First-principles data

crystal; symmetry; system; theory; remark; result; lab value
YInV2O8; I-4m2, No. 119; -; GGA-PBEsol; -; lowest optical-branch frequency at the BZ center (negative for an imaginary mode) 44.53 1/cm; -
Nb2MoGa2; P4/mbm, No. 127; (100) surface, 13.5 Å film; HSE06 hybrid DFT; -; calculated bandgap 0.00 eV; -
Sn2Ge3Si7; Cm, No. 8; As(Ge) center (next to 2 Ge and 2 Si), 1 in 9; vdW-DF3-opt2; doubtful: it includes the strain energy of another functional's geometry; ΔE_sub 0.47 eV; -
La3FeGa3Ge2; P31m, No. 157; neutral Ga(Ge) center, 27-atom cell; r2SCAN+rVV10; -; near-Fermi-level density of states (DOS, window half-width ≈ 0.4 eV) 0.515 states/eV per atom; -
Au5Cu; Amm2, No. 38; (010) surface, 7.1 Å film; r2SCAN meta-GGA; -; surface formation energy 1.10 J m⁻²; -
CaMgV4O10; Amm2, No. 38; -; r2SCAN+D3(BJ); -; ΔHf -2.77 eV per atom; -
Ag3Cu2Al2; R3m, No. 160; -; DFT-LDA; -; near-Fermi-level density of states (DOS, window half-width ≈ 0.4 eV) 0.288 states/eV per atom; -
chalcopyrite AgGaSe2; I-42d; Cd substituting for Ga, 1 in 10; HSE06 hybrid DFT; -; "calculated widest DOS gap near the Fermi level EF 1.316 eV; calculated energy of the lowest unoccupied state relative to the highest occupied state 0.000 eV"; undoped AgGaSe2 (I-42d): band gap 1.77 eV (optical transmission edge)
Sr4Zn; Pm-3m, No. 221; neutral Vac(Sr) center (12-fold site), 35-atom cell; BEEF-vdW; -; near-Fermi-level density of states (DOS, window half-width ≈ 0.4 eV) 1.366 states/eV per atom; -
La2Mn2CGe2; C2/m, No. 12; -; PBEsol+DMFT; -; "maximum PM-phase persistent d-shell moment 0.704 μ_B; largest equal-time local magnetic moment of any d shell 2.103 μ_B; ratio of the quasiparticle effective mass to the band mass 1.578"; -
Co3Rh2NiAl6; Immm, No. 71; -; HSE06 hybrid DFT; -; near-Fermi-level density of states (DOS, window half-width ≈ 0.4 eV) 0.321 states/eV per atom; -
Nb9Mo7; Pm-3m, No. 221; Zr(Nb) center (next to 8 Nb), 1 in 18; r2SCAN meta-GGA; -; "a-axis length 6.467 Å; average distance from the impurity site to the 8 nearest atoms 2.857 Å; relative change in mean atomic volume 0.582 %"; -
CdZn2O3; Cc; -; r2SCAN meta-GGA; -; calculated direct band gap 0.570 eV; -
In2SnBr2I2; C2/m, No. 12; (110) surface, 12.4 Å film; optB86b-vdW; -; electron affinity χ 3.83 eV; -
cubic BaZrO3; Pm-3m; Zn substituting for Zr, 1 in 8; vdW-DF-cx; doubtful: the moment doesn't fit the electron count, so bands are partly filled on this k-mesh; "cell spin magnetic moment 1.366 μ_B; largest on-site spin moment 0.168 μ_B"; -
Ba4Sn2Bi5; P2/m, No. 10; -; DFT-LDA; -; ΔHf -0.78 eV per atom; -
SnCdSe2; P4/mmm, No. 123; (110) surface, 11.6 Å film; r2SCAN meta-GGA; -; WF 4.22 eV; -
Ga2Al8P4Sb5As; C2, No. 5; -; MACE-MPA-0 (machine-learned potential); -; ΔE_mix vs. Imm2 GaAl4P2As3 and Imm2 GaAl4P2Sb3 12.58 meV per atom; -
Pt5PdCu6; P2/m, No. 10; Ag(Pt) center (next to 8 Cu and 4 Pt), 1 in 10; GGA-PBEsol; -; near-Fermi-level density of states (DOS, window half-width ≈ 0.4 eV) 0.931 states/eV per atom; -
In3SeF7; P3m1, No. 156; -; rVV10; -; cell volume per atom 21.1 Å3/atom; -
RbCl2F; Cm, No. 8; -; DFT-LDA; doubtful; direction-averaged hole mass mh (harmonic mean) 4.248 m_e; -
ZrSn2Se6; R-3; -; rVV10; doubtful: it relaxed to a cell whose proportions differ from the given one's by over 8%; ΔHf -0.57 eV per atom; -
L12 TaCo3; Pm-3m; (311) surface, 6.5 Å film; optB88-vdW; -; magnetization M 0.59 μB/atom; -
TaRh2Al; -; slab cut parallel to the (110) plane, about 10 Å thick, with Ga for the outermost Al; HISS; -; WF 4.62 eV; -
β-PdCu; -; -; optB88-vdW; -; near-Fermi-level density of states (DOS, window half-width ≈ 0.4 eV) 1.146 states/eV per atom; -
FePd7; Fm-3m, No. 225; -; GGA-PBEsol; -; "near-Fermi-level density of states (DOS, window half-width ≈ 0.4 eV) 1.228 states/eV per atom; DOS spin polarization near EF -31.50 %; largest on-site spin moment 3.392 μ_B"; -
NbWS2Te2; Cm; sheet, 1 layer; TM; doubtful; WF 4.95 eV; -
VCo2Si3; R3m, No. 160; -; PET-OMat-S (machine-learned potential); without LO-TO splitting; highest-frequency Γ mode without LO–TO splitting 355 1/cm; -
MgLaCu2Ga2; C2/m, No. 12; -; optPBE-vdW; -; near-Fermi-level density of states (DOS, window half-width ≈ 0.4 eV) 0.581 states/eV per atom; -
Ba2AgCu; P21/m, No. 11; (010) surface, 4.6 Å film; DFT-LDA; doubtful; near-Fermi-level density of states (DOS, window half-width ≈ 0.2 eV) 0.297 states/eV per atom; -
CuHfP2; P4/nmm, No. 129; -; WC; -; cell volume per atom 14.6 Å3/atom; -
Sn4SeTe3; Cmmm, No. 65; -; r2SCAN meta-GGA; -; "a-axis length 8.883 Å; unit-cell parameter b 12.57 Å; unit-cell edge length c 4.444 Å"; -